formula; space group; case; experiment; method; average volume per atom [Å³ per atom]
RuPdO2; R-3m; -; -; r²SCAN; 11
HfV2O7; Pa-3; -; volume 16.77 Å³/atom (diffraction); r²SCAN; 17
Ba2MgBi2; Cmc21; -; -; r²SCAN; 41
ordered Ba0.75Ca0.25Te; Cmmm, no. 65; +2% biaxial strain parallel to (001); -; PBEsol; 40